Calculated properties

We ran optB88-vdW on tetragonal Li3Ge2 (space group P4/mbm) (remark: doubtful) and found that its electronic DOS in a window of about ±0.2 eV centered on the Fermi energy is 0.284 states/eV per atom.
When AgZnH2 (space group P4/mmm) is calculated with DFT (r2SCAN), the electronic DOS in a window of about ±0.2 eV centered on the Fermi energy is 0.157 states/eV per atom and the ⟨vF⟩ is 11.48 10⁵ m/s.
When monoclinic PtPdNi2Si4 (space group Pm) (+1% biaxial strain parallel to (010)) is calculated with LAK, the electronic DOS in a window of about ±0.2 eV centered on the Fermi energy is 0.305 states/eV per atom.
We ran DFT-PBEsol on CoNiGeSi (space group Pmm2) (-3% biaxial strain in the (100) plane, other dimensions held) (remark: doubtful: the average over energy may be far from the value at the Fermi level itself, and can even change the other way) and found that its electronic DOS in a window of about ±0.2 eV centered on the Fermi energy is 0.497 states/eV per atom.
We ran DFT (LDA) on CaHg2As2 (space group I4/mmm) and found that its electronic DOS in a window of about ±0.2 eV centered on the Fermi energy is 0.403 states/eV per atom.
We ran DFT-PBE on cubic Li2AgTl (space group Fm-3m) and found that its electronic DOS in a window of about ±0.2 eV centered on the Fermi energy is 0.320 states/eV per atom, its ⟨vF⟩ is 10.61 10⁵ m/s, its G_VRH is 16.35 GPa, its Hill Young's modulus EH is 42.29 GPa, its elastic stiffness c11 is 42.98 GPa and its elastic stiffness c12 is 29.68 GPa.
We ran DFT-PBE on fcc lanthanum metal (space group Fm-3m) (remark: doubtful) and found that its electronic DOS in a window of about ±0.2 eV centered on the Fermi energy is 1.944 states/eV per atom.
When VO2F (space group P4/mmm) (on the lattice of NbO2F) is calculated with DFT (r2SCAN), the electronic DOS in a window of about ±0.2 eV centered on the Fermi energy is 0.281 states/eV per atom, the ⟨vF⟩ is 3.910 10⁵ m/s and the maximum spin magnetic moment on a single atom is 0.732 μB.
When SrCaNi4As4 (space group C2/m) (+1% uniaxial strain along [100]) is calculated with DFT-PBE, the electronic DOS in a window of about ±0.2 eV centered on the Fermi energy is 0.523 states/eV per atom.
We ran DFT-PBEsol on rhombohedral TiTaC2 (space group R-3m) and found that its electronic DOS in a window of about ±0.2 eV centered on the Fermi energy is 0.294 states/eV per atom and its ⟨vF⟩ is 6.831 10⁵ m/s.
When NbW2Mo (space group Pm) is calculated with DFT-PBE, the electronic DOS in a window of about ±0.2 eV centered on the Fermi energy is 0.428 states/eV per atom and the ⟨vF⟩ is 7.421 10⁵ m/s.
When hexagonal TaVN2 (space group P-6m2) (external pressure of 6 GPa) is calculated with DFT (r2SCAN), the electronic DOS in a window of about ±0.2 eV centered on the Fermi energy is 0.060 states/eV per atom.
We ran DFT-PBEsol on CsCl-type LiAg (space group Pm-3m) (uniaxial strain ∥ [110]: +2%, transverse dimensions constant) and found that its electronic DOS in a window of about ±0.2 eV centered on the Fermi energy is 0.294 states/eV per atom, its E_strain is 1.416 meV atom⁻¹ and its uniaxial stress σ (positive in tension) is 1.681 GPa.
When rhombohedral Hf2Ti2C3N (space group R3m) is calculated with optB88-vdW, the electronic DOS in a window of about ±0.2 eV centered on the Fermi energy is 0.181 states/eV per atom.
When monoclinic Pt3PdGeSi3 (space group Pm) is calculated with DFT-PBE, the electronic DOS in a window of about ±0.2 eV centered on the Fermi energy is 0.251 states/eV per atom.
When YNiAl (space group P-62m) is calculated with LAK, the electronic DOS in a window of about ±0.2 eV centered on the Fermi energy is 0.717 states/eV per atom.
We ran DFT-PBEsol on monoclinic Ta2NbGe3Si3 (space group C2) (uniaxial strain ∥ [100]: +1.5%, transverse dimensions constant) and found that its electronic DOS in a window of about ±0.2 eV centered on the Fermi energy is 0.367 states/eV per atom, its E_strain is 3.270 meV atom⁻¹ and its uniaxial stress σ (positive in tension) is 4.757 GPa.
We ran DFT-PBE on SbTe2 (space group P-3m1) (remark: doubtful: the k-mesh, or the interpolation on it, may be too coarse) and found that its electronic DOS in a window of about ±0.2 eV centered on the Fermi energy is 0.763 states/eV per atom and its ⟨vF⟩ is 7.802 10⁵ m/s.
We ran DFT-PBEsol on hexagonal MoRu3 (space group P63/mmc) (+3% biaxial strain parallel to (0001)) and found that its electronic DOS in a window of about ±0.2 eV centered on the Fermi energy is 0.975 states/eV per atom, its E_strain is 44.79 meV atom⁻¹ and its direction-averaged in-plane stress σip (positive for tension) is 15.86 GPa.
When rhombohedral Hf3Zr2N5 (space group R-3m) (-2% [1-100] uniaxial strain) is calculated with DFT-PBEsol, the electronic DOS in a window of about ±0.2 eV centered on the Fermi energy is 0.317 states/eV per atom, the E_strain is 5.282 meV atom⁻¹ and the uniaxial stress σ (positive in tension) is -7.460 GPa.
When delafossite PtCoO2 (external pressure of 6 GPa) is calculated with DFT-PBEsol (remark: doubtful), the electronic DOS in a window of about ±0.2 eV centered on the Fermi energy is 0.182 states/eV per atom, the ⟨vF⟩ is 6.127 10⁵ m/s, the c-axis Drude plasma frequency is 0.206 eV and the ρλ figure of merit for c-axis transport is 6752 10⁻¹⁶ Ω m².
When monoclinic BiGa2AlP4 (space group Pm) is calculated with DFT-PBE, the electronic DOS in a window of about ±0.2 eV centered on the Fermi energy is 0.088 states/eV per atom.
When cubic PtNiSi (space group F-43m) is calculated with DFT (r2SCAN), the electronic DOS in a window of about ±0.2 eV centered on the Fermi energy is 0.565 states/eV per atom and the ⟨vF⟩ is 7.212 10⁵ m/s.
When trigonal PdTe2 (palladium ditelluride) (space group P-3m1) (external pressure of 2 GPa) is calculated with DFT (r2SCAN), the electronic DOS in a window of about ±0.2 eV centered on the Fermi energy is 0.463 states/eV per atom, the ⟨vF⟩ is 6.878 10⁵ m/s and the melting temperature is 1027 K. In experiments on PdTe2 (P-3m1) at ambient pressure, the melting point is 1025 K.